Simulation summary

| compound | symmetry | system | functional | remark | result | lab value |
|---|---|---|---|---|---|---|
| tetragonal BeZnO2(110) | I-42d, no. 122 | 7.5 Å thick | DFT-LDA | - | theoretical energy gap 2.69 eV | - |
| trigonal MgZn3O4(11-20) | P3m1, no. 156 | 4.9 Å thick | HSE06@PBE | - | theoretical lowest direct band-gap energy E_dir 3.586 eV | MgZn3O4 (alloy, P63mc): band gap = 3.83 eV (film, optical absorption) |
| hexagonal InTe | P-6m2, no. 187 | nanosheet, thickness 1 layer | DFT-LDA | - | energy of cleavage 0.23 J/m^2 | - |
| 2H-NbSe2 | - | nanosheet, 3L | DFT-LDA | - | near-Fermi-level density of states (DOS, window half-width ≈ 0.2 eV) 0.870 states/eV per atom | - |
| YLuZn17 | R3m | - | AM05 | - | theoretical energy gap 0.00 eV | - |
| trigonal Ga4TeSe2S | P3m1, no. 156 | - | PBE+D3(BJ) | - | a-axis length 3.809 Å; lattice parameter c 15.96 Å | - |
| orthorhombic RuB2(100) | Pmmn, no. 59 | 4.3 Å thick | r2SCAN+rVV10 | - | work function 4.96 eV | - |
| GeSi3O8 | Cmmm | N substituting for O (site 3 of 3), 1 in 32 | SevenNet-0 (machine-learned potential) | - | substitutional energy 4.80 eV | - |
| zinc-blende CdS(110) | - | 14.6 Å thick | PBE0@PBE | - | theoretical lowest direct band-gap energy E_dir 2.952 eV | bulk CdS (zincblende, F-43m): band gap = 2.53 eV (300 K, direct) |
| monoclinic TiNb2TaC4 | P2/m, no. 10 | neutral v(Ti) center, 32 atoms/cell | r2SCAN meta-GGA | - | near-Fermi-level density of states (DOS, window half-width ≈ 0.4 eV) 0.270 states/eV per atom | - |
| orthorhombic Ge2SSe | Pmn21, no. 31 | - | rev-vdW-DF2 | - | Hill-averaged shear modulus G_H 20.26 GPa; Hill-averaged Young's modulus 49.32 GPa; Poisson's ratio ν_H in the Hill approximation 0.217 | - |
| orthorhombic ZrTa2C3 | Immm, no. 71 | - | DFT (PBE) | - | a-axis length 3.210 Å; b lattice parameter 4.549 Å; lattice parameter c 9.638 Å; ρ_calc 11.54 g cm⁻³; mean NN distance 2.252 Å; shortest nearest-neighbor distance 2.243 Å | - |
| cubic Mg3ZnO4 | P-43m, no. 215 | - | DFT (PBE) | - | highest zone-center phonon frequency of the computed cell 517.0 1/cm; excess enthalpy over a mechanical mixture of F-43m ZnO and F-43m MgO -10.59 meV/atom | - |
| PdPtSTe | Pmm2 | - | DFT (PBEsol) | doubtful | near-Fermi-level density of states (DOS, window half-width ≈ 0.4 eV) 0.222 states/eV per atom | - |
| trigonal MgCdZn2S4 | P3m1, no. 156 | neutral v(S) center (next to 1 Cd and 3 Zn), 32 atoms/cell | DFT (PBE) | - | theoretical largest E_g near the Fermi energy 1.540 eV; theoretical occupied-unoccupied gap 1.540 eV | - |
| tetragonal Fe2CoNi(110) | P4/mmm, no. 123 | 6.0 Å thick | DFT-LDA | - | near-Fermi-level density of states (DOS, window half-width ≈ 0.2 eV) 1.040 states/eV per atom; spin polarisation of the electronic states near the Fermi level -66.34 %; largest atomic spin magnetic moment 2.701 Bohr magnetons | - |